[PBE+D3(BJ)] BiSbSe3 in R3m, two-dimensional (2D) nanosheet, 3 layers (remark: doubtful): electron affinity (EA) = 5.08 eV
[GGA-PBE] hcp Ni in P63/mmc, (11-20) surface, 6.2 Å film: total magnetic moment per atom = 0.68 μB/atom
[PET-OMat-S (machine-learned potential)] ZnAlGaSe4 in I-4, Cd(Ga) defect, 1 in 5: ΔE_sub = 0.82 eV
[PET-MAD-S 1.6 (machine-learned potential)] Ga2NAs in P3m1: volume = 16.7 Å3/atom
[PET-OMat-S (machine-learned potential)] Ni2GeSi in P21/m: bulk modulus K = 146 GPa
[GGA-PBEsol] (100) TiIrSi2 surface in Pmn21, 3.9 Å film: mean distance to the closest neighbouring atom = 2.438 Å, height difference between the highest and lowest nuclei in the film = 2.314 Å, min. internuclear distance = 2.406 Å
[PET-OMat-S (machine-learned potential)] Ge2SbAuTe5 in P3m1, Bi(Ge) defect (site 1 of 2), 1 in 8 (remark: doubtful: it includes the strain energy of another functional's geometry): ΔE_sub = -0.05 eV
[GGA-PBEsol] (010) ordered PdGe0.5Si0.5 surface in Pmc21, 12.3 Å film: mean distance to the closest neighbouring atom = 2.437 Å, height difference between the highest and lowest nuclei in the film = 11.06 Å, min. internuclear distance = 2.361 Å
[revPBE] ZrHf2GeO8 in Pmm2: CBM effective mass = 0.73 mₑ
[GGA-PBE] zirconium nitride (ZrN) in P63/mmc, (10-10) surface, 11.0 Å film: workfunction = 3.41 eV [experiment: ZrN (Fm-3m): work function = 3.9 eV]
[r²SCAN] PbZnO2 in P4mm, two-dimensional (2D) nanosheet, 4 layers (remark: doubtful): ionization energy = 4.27 eV
[HSE06] (100) ordered PbS0.5Se0.5 surface in P4/nmm, 8.6 Å film: calculated energy band gap = 1.57 eV [experiment: bulk PbS0.5Se0.5 (alloy, Fm-3m): band gap = 0.33 eV (300 K)]
[PBE+D3(BJ)] TiSn2S4Se2 in Cm, Cl(Se) defect (next to 1 Sn and 2 Ti), 16.7% Cl: a-axis length = 13.19 Å, unit cell dimension b = 3.622 Å, unit-cell edge length c = 8.740 Å, average nearest-neighbor distance at the 3-coordinate dopant site = 2.697 Å, ΔV/V (per-atom volumes) = 0.543 %
[HSE06@PBE] Ba2ZrHfO6 in P4/mmm: calculated energy band gap = 5.15 eV
[GGA-PBE] (111) bcc potassium surface, 16.6 Å film: surface energy per unit area = 0.14 J/m² [experiment: K (Im-3m): mean surface energy = 0.12 J/m²]
[GGA-PBEsol] strontium (Sr), thin (10-10)-oriented layer, about 7 Å thick, with Ca for the outermost Sr: workfunction = 2.63 eV
[PET-MAD-S 1.6+D3(BJ) (machine-learned potential)] rocksalt rubidium hydride in Fm-3m: volume = 26.0 Å3/atom [experiment: volume = 27.35 Å³/atom (298 K, diffraction)]
[GLLB-SC] ordered CdS0.5Te0.25Se0.25 in Pm: CBM effective mass = 0.12 mₑ
[GGA-PBE] (100) tetragonal hafnium oxide surface, 19.7 Å film: electron affinity (EA) = 1.93 eV [experiment: HfO2 (phase not stated): electron affinity = 2.7 eV]
[rSCAN] Zr4Al3 in Cmmm, neutral V(Zr) defect (8-fold site), 28-atom cell, Al-rich (remark: doubtful: it includes the strain energy of another functional's geometry): formation energy = 1.67 eV
[GGA-PBE] (0001) hexagonal diamond tin surface, 7.6 Å film, hydrogen-capped: ionization energy = 4.59 eV
[GGA-PBEsol] ordered TlSe0.125S0.5Te0.375 in Cmm2: a-axis length = 6.973 Å, unit cell dimension b = 11.45 Å, unit-cell edge length c = 11.26 Å
[GGA-PBE] (010) ScCu3In2O6 surface in C2/m, 14.8 Å film: electron affinity (EA) = 3.67 eV
[PET-OMat-S (machine-learned potential)] CdZn2Te3 in P3m1, In substituting for Zn (site 1 of 2), 1 in 8: ΔE_sub = 0.67 eV
[GGA-PBE] (110) B20 nickel monosilicide surface in P213, 9.5 Å film (remark: doubtful: it includes the strain energy of another functional's geometry): surface energy per unit area = 0.92 J/m²
[r²SCAN] B2 IrAl, neutral Al(Ir) defect, 64-atom cell: average nearest-neighbor outward relaxation at the defect site = 0.045 Å, maximum displacement of a host atom from its unrelaxed position = 0.052 Å
[LDA] ordered Si0.5Sn0.5 in P1, Al(Si) defect (site 4 of 4), 1 in 16: ΔE_sub = -0.09 eV
[PET-OMat-S (machine-learned potential)] (0001) α-titanium surface, 13.8 Å film: surface energy per unit area = 1.72 J/m² [experiment: Ti (P63/mmc): mean surface energy = 1.7 J/m²]
[GGA-PBEsol] L12 LaTl3 in Pm-3m, Cd(Tl) defect, 1 in 24: electronic density of states near the Fermi level (within about 0.4 eV) = 0.444 states/eV per atom
[GGA-PBE] (0001) Co3Ru surface in P63/mmc, 8.0 Å film: electronic density of states near the Fermi level (within about 0.2 eV) = 1.833 states/eV per atom, spin polarisation near the Fermi level = 2.26 %, largest single-site spin moment (m_max) = 1.321 μ_B
[GGA-PBEsol] MnFe2Co in P4mm: total magnetic moment per atom = 1.96 μB/atom
[GGA-PBE] calcium oxide (CaO), thin (001)-oriented layer, about 14 Å thick, with Sr for the outermost Ca: ionization energy = 2.70 eV